HSE06 hybrid DFT run on L12 MnPt3, Mg substitutional on Pt (Mg_{Pt}), 1 of 24 replaced finished: DOS within ~0.4 eV of E_F = 0.455 states/eV per atom, spin polarisation near the Fermi level = 6.15 %, largest local spin magnetic moment μ_spin = 4.312 Bohr magnetons
DFT (PBEsol) run on V6IrAl [Pm-3], neutral Ir antisite on the Al site (Ir_{Al}), supercell size: 32 atoms, reference: pure elements finished: E_f = -0.99 eV
DFT (PBEsol) run on Sc3NiGa3Ge2 [P-62m], (10-10)-oriented surface, 22.9 Å thick layer finished: vacuum work function = 3.55 eV
HSE06 hybrid DFT run on TaNbNi2Al4 [Cm], (010)-oriented surface, 3.8 Å thick layer (remark: doubtful: it includes the strain energy of another functional's geometry) finished: E_surf = 1.64 J/m²
DFT (PBEsol) run on MnCoPdNi [P42/mmc], neutral Mn-on-Co antisite, 32-atom cell finished: average outward relaxation of the first-neighbor shell around the defect = 0.035 Å, displacement d_max of the most displaced host atom = 0.104 Å
vdW-DF run on TaW [P-1], neutral W-site vacancy (V_{W}) (site 4 of 4), 32 atoms/cell finished: DOS within ~0.4 eV of E_F = 0.818 states/eV per atom
DFT (PBEsol) run on In3Ga2Al2As7 [P1] finished: computed width of the largest electronic gap close to E_F = 0.351 eV, computed gap between the highest occupied and lowest unoccupied levels = 0.351 eV
DFT (PBEsol) run on Fe3GaSn2 [P6/mmm], neutral Sn vacancy, 36-atom cell, from the pure elements (remark: doubtful) finished: E_f = 2.53 eV
r2SCAN+D4 run on BaSrTe2 [R3m], (11-20)-oriented surface, 11.7 Å thick layer finished: CBM depth below vacuum = 2.10 eV
r2SCAN+SOC run on Lu2O3 [R-3c], (0001)-oriented surface, 9.8 Å thick layer finished: CBM depth below vacuum = 1.04 eV [observed: Lu2O3 (Ia-3): electron affinity = 2 eV]
DFT (PBEsol) run on Pd4NiIn5 [P4/mmm] finished: mean atomic volume = 16.7 Å^3/atom
DD-r2SCANH run on BaAu2SnS4 [I222], Cl substitutional on S (Cl_{S}), 1 of 16 replaced (remark: doubtful) finished: computed width of the largest electronic gap close to E_F = 1.382 eV
r2SCAN meta-GGA run on La2OSe2 [Cmcm] (remark: doubtful) finished: directionally averaged hole effective mass (harmonic mean) = 0.723 m0
r2SCAN meta-GGA run on UTcC2 [Pnma], (001)-oriented surface, 11.0 Å thick layer finished: mean nearest-neighbor separation = 2.112 Å, film thickness (nucleus to nucleus) = 10.28 Å, shortest interatomic contact = 1.901 Å
GFN1-xTB (tight binding) run on Ga3BP4 [Pmm2] finished: bulk modulus B = 81 GPa
r2SCAN meta-GGA run on Hf2Ta6Si3Ge [C2] finished: average distance from Si to its 10 nearest neighbors = 2.644 Å, average distance from Ge to its 10 nearest neighbors = 2.674 Å
r2SCAN meta-GGA run on Sc4TiIn5 [P4/mmm], (110)-oriented surface, 6.6 Å thick layer finished: net spin moment = 0.06 μB per atom
DFT (PBEsol) run on In6Ga2P3As5 [P1], neutral As-site vacancy (V_{As}) (site 2 of 5), 32 atoms/cell (remark: doubtful) finished: net magnetic moment of the simulation cell (spin only) = 0.206 Bohr magnetons, largest local spin magnetic moment μ_spin = 0.021 Bohr magnetons
SevenNet-0 (machine-learned potential) run on Ga4AlAs2Sb3 [Cm], Si substitutional on Sb (Si_{Sb}) (site 3 of 3), 1 of 9 replaced finished: substitutional energy = 0.56 eV
mBEEF run on HgZnSe2 [I-42d], Bi substitutional on Hg (Bi_{Hg}), 1 of 10 replaced finished: computed width of the largest electronic gap close to E_F = 0.816 eV, computed gap between the highest occupied and lowest unoccupied levels = 0.000 eV
r2SCAN+D3(BJ)-ATM run on zircon-type LuVO4 finished: computed band gap = 3.42 eV [observed: band gap = 3.87 eV (luminescence excitation spectra)]
HSE06 hybrid DFT run on Ta3B2 [P4/mbm], F substituting for B, 1 in 12 finished: DOS within ~0.4 eV of E_F = 0.229 states/eV per atom
r2SCAN meta-GGA run on Y3GaN [Pm-3m] finished: DOS within ~0.4 eV of E_F = 0.382 states/eV per atom
r2SCAN meta-GGA run on Mg2AgAlS4 [I-42m], Cu substitutional on Mg (Cu_{Mg}), 1 of 10 replaced finished: net magnetic moment of the simulation cell (spin only) = 1 Bohr magnetons, largest local spin magnetic moment μ_spin = 0.387 Bohr magnetons